DFT results

r2SCAN meta-GGA run on Ni5Pt (Cmmm, #65) finished: mean atomic volume = 11.4 Å3/atom
r2SCAN meta-GGA run on Hf4N5 (C2/m, #12) finished: mean atomic volume = 12.7 Å3/atom
r2SCAN+rVV10 run on germanium monoxide (P212121, #19) finished: mean atomic volume = 14.8 Å3/atom
HSE06 hybrid DFT run on Ag16Ge7RuO24 (P1) finished: mean atomic volume = 14.8 Å3/atom
r2SCAN meta-GGA run on CaMg4Cu2 (P42/mnm) finished: mean atomic volume = 20.9 Å3/atom
r2SCAN+rVV10 run on Rb3Mg2Br7 (I4/mmm, #139) finished: mean atomic volume = 31.8 Å3/atom
rev-vdW-DF2 run on BiScSe3 (R3m, #160) finished: mean atomic volume = 26.4 Å3/atom
r2SCAN meta-GGA run on SrNb6O16 (Amm2) finished: mean atomic volume = 12.9 Å3/atom
r2SCAN meta-GGA run on K2SrIn7 (Cmcm, #63) finished: mean atomic volume = 30.1 Å3/atom
r2SCAN meta-GGA run on PrPd2Cu2Ag (Imm2, #44) finished: mean atomic volume = 16.9 Å3/atom
r2SCAN meta-GGA run on PbTi(BO3)2 (R-3, #148) finished: mean atomic volume = 11.4 Å3/atom
r2SCAN+rVV10 run on BaSbO2Cl (Cmcm, #63) finished: mean atomic volume = 20.6 Å3/atom [experimental value: volume = 20.63 Å³/atom (diffraction)]
r2SCAN meta-GGA run on Ba2CaO3 (P-3m1, #164) finished: mean atomic volume = 18.6 Å3/atom
r2SCAN meta-GGA run on Mn15Ni16Ag (Fm-3m, #225) finished: mean atomic volume = 12.5 Å3/atom
r2SCAN+rVV10 run on CaSbF5 (Cmcm, #63) finished: mean atomic volume = 13.5 Å3/atom
r2SCAN meta-GGA run on Li2MgIn (Fm-3m, #225) finished: mean atomic volume = 18.6 Å3/atom
r2SCAN meta-GGA run on Tl2HgSnSe4 (I-42m, #121) finished: mean atomic volume = 29.0 Å3/atom
r2SCAN0 run on Ca7Mg24InO32 (Fmmm, #69) finished: mean atomic volume = 10.3 Å3/atom
r2SCAN meta-GGA run on Pd4GeSi (Pnma, #62) finished: mean atomic volume = 14.6 Å3/atom
vdW-DF-cx run on rhombohedral bismuth telluride finished: mean atomic volume = 33.9 Å3/atom [experimental value: volume = 33.95 Å³/atom (diffraction)]
r2SCAN meta-GGA run on MgV64Si31C32 (P-6m2, #187) finished: mean atomic volume = 11.2 Å3/atom
r2SCAN+rVV10 run on ZrAu2 (I4/mmm, #139) finished: mean atomic volume = 18.5 Å3/atom
HSE06 hybrid DFT run on K2SrNb5SbCl18 (P1, #1) finished: mean atomic volume = 28.4 Å3/atom
r2SCAN meta-GGA run on Sr26ScO27 (Fm-3m, #225) finished: mean atomic volume = 16.9 Å3/atom
r2SCAN+U run on Sc7InCr8Te8O48 (P-1) finished: mean atomic volume = 11.2 Å3/atom
r2SCAN meta-GGA run on Sc5Zr4N10 (C2/m, #12) finished: mean atomic volume = 12.2 Å3/atom
HSE06 hybrid DFT run on magnesium antimonate (P-31m, #162) finished: mean atomic volume = 11.7 Å3/atom [experimental value: MgSb2O6 (P42/mnm): volume = 10.97 Å³/atom (diffraction)]
r2SCAN meta-GGA run on InNb3O9 (C2/c, #15) finished: mean atomic volume = 18.7 Å3/atom
r2SCAN+rVV10 run on BiScO4 (Cmmm) finished: mean atomic volume = 12.8 Å3/atom
HSEsol run on Bi7V8ReO32 (P1) finished: mean atomic volume = 13.0 Å3/atom
HSE06 hybrid DFT run on SrVO3Cl (Pnma, #62) finished: mean atomic volume = 15.6 Å3/atom
r2SCAN meta-GGA run on La3Mg2Ag3In (Amm2, #38) finished: mean atomic volume = 26.1 Å3/atom